Computed values

Formula & Space group & Case & experiment & Functional & Calculated lowest direct bandgap [eV] \\
\hline
cubic KNbO3 & - & - & - & PBEsol & 2.168 \\
Th2N2BrCl & P21/m & - & - & LDA & 2.636 \\
FeSi-type OsSi & P213 & - & band gap 0.34 eV (cubic) & HSE06 & 1.224 \\
Cd3HgS3Se & P3m1 & +3.6% shear deformation between [1-100] and [11-20] & - & HSE06 & 0.620 \\
CaHfO2S & P4/mmm & at 3 gigapascals & - & PBE0@PBE & 4.880 \\
BaAlSiH & P3m1 & +3% biaxial strain parallel to (10-10), zero out-of-plane strain & - & PBEsol & 1.044 \\
WMoO6 & Pc & +1.2% shear deformation between [001] and [010] & - & PBE & 1.434 \\
YScGaN3 & P3m1 & - & - & PBE0 & 3.702 \\
Ca2ZrTiO6 & Fm-3m & - & - & LAK & 3.099 \\
GeS & - & sheet, +0.75% biaxial strain in its plane & - & HSE06@PBE & 2.700 \\
demicheleite-(Cl) (BiSCl) & Pnma & +4.5% uniaxial strain along [001], other dimensions held & unstrained BiSCl (SbSI type, Pnma): band gap 1.89 eV & PBE+D3(BJ) & 1.992 \\
Pb4SSeTe2 & P3m1 & - & - & PBEsol & 0.899 \\
BaSrIn2O5 & Cc & +1.5% uniaxial strain along [100], other dimensions held & - & PBEsol+D3 & 0.955 \\
wurtzite-derived Zn3WN4 & - & (100) biaxial strain, ε = -1.2% & - & PBE0@PBE & 4.950 \\
HfSnO4 & Cmmm & (001) biaxial strain, ε = +3% & - & HSE06@PBE & 3.893 \\
3R-WS2 & R3m & - & smallest direct gap 2.06 eV (3R, 77 K, A exciton transition energy, exciton binding not added) & LDA (VWN) & 1.907 \\
ScInN2 & Pm & uniaxial strain ε = -3% along [100] & - & PBEsol & 1.425 \\
CdMgS2 & R3m & - & - & GLLB-SC & 3.498 \\
Bi2InGaO6 & R3 & - & - & PBE & 1.682 \\
LaBiGa2O6 & P4/mmm & - & - & RPBE & 2.763 \\
CsBa2PBr2 & P-6m2 & - & - & PBE0 & 2.694 \\
O3-NaScO2 & - & (0001) biaxial strain, ε = +3% & - & PBE & 4.503 \\
GaP & R-3m & at 12 GPa & GaP (F-43m) at ambient pressure: smallest direct gap 2.74 eV & PBEsol+D3 & 1.220 \\
InAlN2 & P3m1 & +2.25% strain along the [1-100] axis, no transverse cell relaxation & Al0.5In0.5N (alloy, wurtzite, P63mc): optical gap 2.56 eV (film, sputtered on sapphire, degenerate n-type 10^20-10^21 cm-3, Burstein-Moss shifted) & PBE+D3(BJ) & 0.921 \\
KMgP & P4/nmm & -4.5% biaxial strain parallel to (110), zero out-of-plane strain & - & WC & 2.058 \\
BaBrI & P3m1 & - & BaBrI (Pnma): band gap 5.58 eV (measured exciton peak) & GW (G0W0 from LDA) & 5.691 \\
InP & - & (001) biaxial strain, ε = +1.2% & unstrained InP (F-43m): band gap 1.34 eV (298 K) & RPBE & 0.632 \\
double perovskite Ba2YNbO6 & - & (110) biaxial strain, ε = -1.5% & unstrained Ba2YNbO6 (Fm-3m): band gap 3.8 eV (powder, diffuse reflectance) & HSE06@PBE & 4.786 \\
Li4H3O3Br & P21/m & - & - & HSE06@PBE & 6.151 \\
CaMgS2 & R-3m & - & - & GW (G0W0 from PBE) & 5.165 \\
Y2GaAlN4 & P3m1 & - & - & PBEsol & 1.520 \\
TiSiO4 & P2 & +3% strain along the [001] axis, no transverse cell relaxation & - & HSE06 & 5.694 \\